At the MACE-MPA-0 (machine-learned potential) level, LiTaO2 (P63/mmc) shows a V/N of 10 Å^3/atom.

At the r²SCAN+D3(BJ) level, BaBi4Cu2 (Cmmm) (+1.6% (010) biaxial strain) shows a V/N of 28 Å^3/atom.

At the r²SCAN level, Pd2Ge (P63/mmc) shows a V/N of 15 Å^3/atom.

At the SOGGA level, BiFeO6Tl2 (P1) (spin-parallel state) shows a V/N of 14 Å^3/atom.

At the DFT-LDA level, AlAsIn3P3 (P3m1) shows a V/N of 24 Å^3/atom.

At the MACE-MPA-0 (machine-learned potential) level, IrMn (P4/mmm) shows a V/N of 14 Å^3/atom. In experiments on IrMn (P4/mmm), the volume is 13.53 Å³/atom (diffraction).

According to r²SCAN, OsV2 (P-3m1) has a V/N of 13 Å^3/atom.

According to r²SCAN, WAu3 (Pmmn) (-0.75% uniaxial strain along [010]) has a V/N of 17 Å^3/atom.

At the GGA-PBEsol level, GePt6Si2 (Fmmm) (-0.8% (001) biaxial strain) shows a V/N of 16 Å^3/atom.

According to GGA-PBEsol, TiV3C3 (R3m) (-3% biaxial strain in the (0001) plane) has a V/N of 10 Å^3/atom.

According to GGA-PBEsol, Gd3Pb7 (Cmmm) has a V/N of 28 Å^3/atom.

According to MACE-MPA-0 (machine-learned potential), Sc3NiGa3Ge2 (P-62m) has a V/N of 17 Å^3/atom.

At the GGA-PBEsol level, CoGaU (P-62m) (+0.8% (0001) biaxial strain) shows a V/N of 16 Å^3/atom.

At the GGA-PBEsol level, CoPtSi2Ti2 (R3m) shows a V/N of 16 Å^3/atom.

At the GGA-PBEsol level, CrN (chromium mononitride) (I4/mmm) (uniaxially strained by -3% along [100]) shows a V/N of 8 Å^3/atom. Experiment gives unstrained CrN (Fm-3m) a volume of 8.92 Å³/atom (diffraction).

At the SevenNet-l3i5 (machine-learned potential) level, Co2Ge3V3W (Amm2) (remark: doubtful: it relaxed to a cell whose proportions differ from the given one's by over 8%) shows a V/N of 14 Å^3/atom.